First-principles data

According to PET-OMat-S (machine-learned potential), CuHg2GaSe4 [Ama2, No. 40] has a B_0 of 49 GPa. At the SevenNet-l3i5 (machine-learned potential) level, Sc2AlCo3 [R-3m, No. 166] shows a B_0 of 127 GPa. At the LDA level, AuGa2Sb3As6 [P3m1, No. 156] (remark: doubtful: it includes the strain energy of another functional's geometry) shows an E_form of 0.10 eV atom⁻¹. At the HISS level, Co2NiCuAl4 [Pmm2, No. 25] shows a volume per atom of 11.6 Å3/atom. At the r2SCAN level, SrPbO3 (strontium metaplumbate) [Imma, No. 74] shows an E_form of -1.95 eV atom⁻¹. In experiments on SrPbO3 (Pnma), the formation enthalpy is -949.4 kJ/mol (powder, 298.15 K, isoperibol solution calorimetry in 6M HCl). According to r2SCAN, LaYO3 (lanthanum yttriate) [R-3, No. 148] ((11-20) biaxial strain, ε = -1.5%) has an energy difference ΔE with respect to the unstrained lattice of 3.979 meV/atom and a mean in-plane stress σ_∥ (positive = tensile) of -2.687 GPa. According to LDA, FePt2Ni [P4/mmm, No. 123] ([110]–[001] shear strain: +4.5%) has a net magnetic moment μ of 1.11 μB per atom. At the MACE-MPA-0 (machine-learned potential) level, CoNi2Sn4 [R-3m, No. 166] shows a G_Hill of 40.93 GPa, an E_VRH of 107.9 GPa, a c11 of 145.1 GPa, a c12 of 79.83 GPa, a c13 of 75.26 GPa and a c33 of 137.1 GPa.